zinc-blende SiGe, (110) surface plane, 15.7 Å film, hydrogen-capped
functional: PBE0@PBE
calculated smallest direct gap: 2.075 eV

Cd2AsI in P3m1, sheet, 2 layers
functional: HSE06
calculated smallest direct gap: 0.586 eV

KBiS2 in R-3m
functional: HSE06@PBE
calculated smallest direct gap: 2.435 eV
measured: KBiS2 (alloy, Fm-3m): band gap 1.23 eV (diffuse reflectance)

silver selenide (Ag2Se) in Cmcm
functional: HSE06@PBE
calculated smallest direct gap: 1.285 eV
measured: Ag2Se (P212121): band gap 0.07 eV (approximate)

SnSiO4 in C222_1
functional: LDA
calculated smallest direct gap: 2.900 eV

In4N3Cl3 in Cm
functional: HSE06@PBE
calculated smallest direct gap: 0.571 eV

potassium chloride (KCl)
functional: GLLB-SC
calculated smallest direct gap: 9.898 eV
measured: band gap 8.7 eV

monoclinic ZrO2, (010) surface plane, 7.8 Å film
functional: HSE06@PBE
calculated smallest direct gap: 3.528 eV
measured: bulk ZrO2 (monoclinic, P21/c): smallest direct gap 5.3 eV (electron energy loss spectroscopy)

BaLi2GeS4 in I-42m, (100) surface, 13.4 Å film
functional: PBE
calculated smallest direct gap: 2.171 eV
measured: bulk BaLi2GeS4 (tetragonal, I-42m): band gap 3.66 eV

Zn2NCl in Pna2_1
functional: PBE
calculated smallest direct gap: 2.177 eV
measured: band gap 3.21 eV

chalcopyrite CuInSe2 in I-42d
functional: r2SCAN
remark: doubtful: the gap is so narrow that the bands may be crossed or inverted
calculated smallest direct gap: 0.031 eV
measured: band gap 1.05 eV (chalcopyrite)

cubic Ag2O, (111) surface plane, 10.9 Å film
functional: HSE06
calculated smallest direct gap: 1.496 eV
measured: bulk Ag2O (Pn-3m): band gap 1.4 eV (direct, approximate)

Ga2AlAs3 in Imm2, (010) surface, 6.0 Å film
functional: PBEsol
calculated smallest direct gap: 0.706 eV

magnesium mercury zinc sulfide (MgHgZn3S5) in R3m, (11-20) surface plane, 7.8 Å film
functional: PBE+D3
calculated smallest direct gap: 2.270 eV

BiSb3Se2Te4 in Cm, sheet, 2 layers
functional: HSE06
calculated smallest direct gap: 0.721 eV

indium arsenide (InAs), (110) film, about 9 Å thick, with N for the outermost As
functional: r2SCAN+D4
calculated smallest direct gap: 0.162 eV